β-Cu2P2O7 (C2/m): theory against experiment

Volume. Calculations give 11.76 Å³/atom with PBE, 11.02 Å³/atom with r2SCAN, 11.6 Å³/atom with SevenNet-l3i5 (machine-learned potential), 11.18 Å³/atom with vdW-DF3-opt2, 10.97 Å³/atom with r2SCAN+U, 11.08 Å³/atom with PBEsol, 11.52 Å³/atom with CHGNet 0.3.0 (machine-learned potential), 11.76 Å³/atom with vdW-DF and 11.85 Å³/atom with MACE-MPA-0 (machine-learned potential). Measurements give 10.91 Å³/atom (diffraction).